{"compound": "W2Mo2Si7Ge", "space_group": "I4mm", "method": "HSE06", "calculated band-gap energy [eV]": 0.0}
{"compound": "MgZrZn6", "space_group": "P4/mmm", "method": "PET-OMat-S (machine-learned potential)", "shear modulus (VRH average) [GPa]": 42.23, "E_Hill [GPa]": 106.3, "C11 [GPa]": 132.2, "C12 [GPa]": 34.50, "C13 [GPa]": 55.62, "C33 [GPa]": 104.7}
{"compound": "BaCaAg2Sn2", "space_group": "Imm2", "method": "HSE06", "lowest Γ-point phonon frequency excluding acoustic modes (imaginary reported as negative) [cm-1]": 50.47}
{"compound": "PdSnSe2", "space_group": "R-3m", "method": "PET-OMAD-S (machine-learned potential)", "shear modulus (VRH average) [GPa]": 28.90, "E_Hill [GPa]": 77.74, "C11 [GPa]": 121.6, "C12 [GPa]": 61.64, "C13 [GPa]": 71.31, "C33 [GPa]": 101.0}
{"compound": "NiInSn", "space_group": "Ima2", "method": "PET-OMat-S (machine-learned potential)", "lowest Γ-point phonon frequency excluding acoustic modes (imaginary reported as negative) [cm-1]": 87.84}
{"compound": "MgB2SiN4", "space_group": "I-42m", "method": "r2SCAN+D3(BJ)-ATM", "remark": "without LO-TO splitting", "maximum zone-center phonon frequency (no LO-TO splitting) [cm-1]": 968}
{"compound": "cubic ReO3", "space_group": "Pm-3m", "method": "LDA", "atomic volume [Å³/atom]": 13, "expt.": "volume = 13.02 Å³/atom (diffraction)"}
{"compound": "NbRhAg2", "space_group": "P4/mmm", "method": "PBEsol", "formation enthalpy [eV atom⁻¹]": 0.2}
{"compound": "SrZrP2O8", "space_group": "C2/m", "method": "r2SCAN", "mass density [g/cc]": 3.651, "mean NN distance [angstrom]": 1.661, "cell length a [angstrom]": 8.327, "b-axis length [angstrom]": 5.339, "c lattice constant [angstrom]": 7.553, "β (conventional cell) [degrees]": 92.31}
{"compound": "BaCa2LaCu", "space_group": "P4/mmm", "method": "r2SCAN+rVV10", "atomic volume [Å³/atom]": 39}
{"compound": "BaSrGe2O6", "space_group": "Fm-3m", "method": "AFQMC", "E_coh per atom [eV atom⁻¹]": 5.234}
{"compound": "Na2H2SSe", "space_group": "Pm", "method": "r2SCAN", "mass density [g/cc]": 2.417, "mean NN distance [angstrom]": 1.830, "cell length a [angstrom]": 4.012, "b-axis length [angstrom]": 4.550, "c lattice constant [angstrom]": 6.080, "β (conventional cell) [degrees]": 100.1}
{"compound": "CaIn2O4", "space_group": "P21/m", "method": "PBEsol", "atomic volume [Å³/atom]": 14}
{"compound": "CaSrGaSi", "space_group": "Amm2", "method": "PBEsol", "DOS near EF (about ±0.2 eV) [states/eV per atom]": 0.385, "shear modulus (VRH average) [GPa]": 30.51, "E_Hill [GPa]": 73.93, "unscreened plasma energy averaged over polarisation directions [eV]": 2.304, "bulk resistivity × MFP, directional mean [10⁻¹⁶ Ω m²]": 37.14, "VRH Poisson's ratio": 0.211}
{"compound": "Hf2ZrTe3H6", "space_group": "Cm", "method": "PBEsol", "remark": "without LO-TO splitting", "maximum zone-center phonon frequency (no LO-TO splitting) [cm-1]": 1312}
{"compound": "CoNi7", "space_group": "Fm-3m", "method": "PBEsol", "lowest Γ-point phonon frequency excluding acoustic modes (imaginary reported as negative) [cm-1]": 148.7}
{"compound": "BaMgBO3F", "space_group": "P-6", "method": "MS1", "formation enthalpy [eV atom⁻¹]": -3.1}
{"compound": "MgLaNS", "space_group": "P4/mmm", "method": "PET-OMat-S+D3(BJ) (machine-learned potential)", "lowest Γ-point phonon frequency excluding acoustic modes (imaginary reported as negative) [cm-1]": -295.7}
{"compound": "Tl2PbBr2I2", "space_group": "C2/m", "method": "PBEsol", "bulk elastic modulus [GPa]": 17}
{"compound": "Ca3Al2O6", "space_group": "I4/mmm", "system": "under 6 GPa pressure", "method": "G0W0+BSE", "binding energy Eb of the lowest-energy direct exciton [eV]": 0.913, "n_BSE(589 nm)": 1.830, "expt.": "Ca3Al2O6 (phase not stated) at ambient pressure: refractive index = 1.71 (at 589 nm, cubic)"}
{"compound": "Rb2Ag2SeTe", "space_group": "P-6m2", "method": "AM05", "remark": "doubtful: it includes the strain energy of another functional's geometry", "formation enthalpy [eV atom⁻¹]": -0.6}
{"compound": "Mg2LaNbO6", "space_group": "R3", "method": "r2SCAN", "remark": "without LO-TO splitting", "maximum zone-center phonon frequency (no LO-TO splitting) [cm-1]": 708}
{"compound": "Ta3Co3Rh2", "space_group": "Amm2", "method": "r2SCAN+rVV10", "formation enthalpy [eV atom⁻¹]": -0.2}
{"compound": "Zn5S2SeTe2", "space_group": "I-4m2", "method": "r2SCAN", "me* [mₑ]": 0.15}